With r2SCAN+rVV10, we obtain for UB2O6 (C2) a volume per atom of 12.5 A^3/atom. Experimentally, it has a volume of 12.88 Å³/atom (296 K, diffraction). With DFT-r2SCAN, we obtain for L12 TiPd3 a volume per atom of 14.8 A^3/atom. Experiment gives it a volume of 13.94 Å³/atom (diffraction). With DFT-r2SCAN, we obtain for cubic perovskite PbGeO3 a volume per atom of 11.4 A^3/atom. As measured, PbGeO3 (R-3) has a volume of 17.08 Å³/atom (293 K, diffraction). Calculations on phenakite-type Be2GeO4 with DFT-r2SCAN yield a volume per atom of 9.4 A^3/atom. With r2SCAN+rVV10, we obtain for PdTe (R3m) a volume per atom of 22.4 A^3/atom. In the lab, PdTe (P63/mmc) shows a volume of 21.17 Å³/atom (diffraction). Calculations on Ba3MoO3N2 (I4cm) with r2SCAN+rVV10 yield a volume per atom of 18.1 A^3/atom. Calculations on YTcRhB2 (Fdd2) with DFT-r2SCAN yield a volume per atom of 14.5 A^3/atom. Calculations on Bi3O2SI3 (P4mm) with r2SCAN+rVV10 yield a volume per atom of 27.5 A^3/atom.